Simulation summary

BaAl$_{2}$O(BO$_{3}$)$_{2}$ in R32 | DFT (r2SCAN) | shear elastic modulus 29 GPa | elastic modulus 80 GPa
La$_{4}$O$_{4}$Se$_{3}$ in Amm2 | r²SCAN+rVV10 | crystal density 6.19 g/cc | energy relative to the most stable decomposition products -36 meV/atom | atomisation energy per atom 6.47 eV/atom; vs expt.: density 6.19 g/cm³ (single crystal, directly measured density)
paratellurite (TeO$_{2}$) | hybrid DFT (HSE06) | atomic volume 15.4 Å³/atom; vs expt.: volume 14.66 Å³/atom (diffraction)
Al$_{2}$SiO$_{4}$F$_{2}$ in Fdd2 | DFT (r2SCAN) | crystal density 3.47 g/cc | energy relative to the most stable decomposition products 52 meV/atom | atomisation energy per atom 6.15 eV/atom; vs expt.: Al2SiO4F2 (topaz, Pnma): density 3.53 g/cm³ (single crystal, 298 K, natural gem)
Ca2GdRuO6 in C2/m | DFT (r2SCAN) | crystal density 5.47 g/cc | energy relative to the most stable decomposition products 50 meV/atom | atomisation energy per atom 5.80 eV/atom
Lu$_{2}$SnTe$_{4}$ in C2/m | r²SCAN+rVV10 | enthalpy of formation -1.15 eV/atom
GdCo$_{2}$Ni$_{2}$B$_{4}$ in Pmmn | DFT (r2SCAN) | net magnetic moment μ 0.00 μ_B/atom
BaCa$_{2}$Si$_{3}$O$_{9}$ in P$\bar{1}$ | G0W0 with the Bethe-Salpeter equation (from r²SCAN) | calculated optical band gap (G0W0-BSE) 7.18 eV | lowest direct exciton energy (G0W0+BSE) 7.18 eV | calculated electron–hole binding energy counted in the optical gap E$_{opt}$ 0.65 eV